Calculated properties

Formula & Case & Method & Calculated widest gap near the Fermi level [eV] & Calculated gap between filled and empty levels [eV] & experiment \\
\hline
2H-tungsten diselenide & arsenic-for-selenium substitution (As_Se), 1 in every 16 substituted & DFT-r2SCAN & 0.726 & 0.000 & undoped WSe2 (2H, P63/mmc): band gap = 1.3 eV (time-resolved ARPES) \\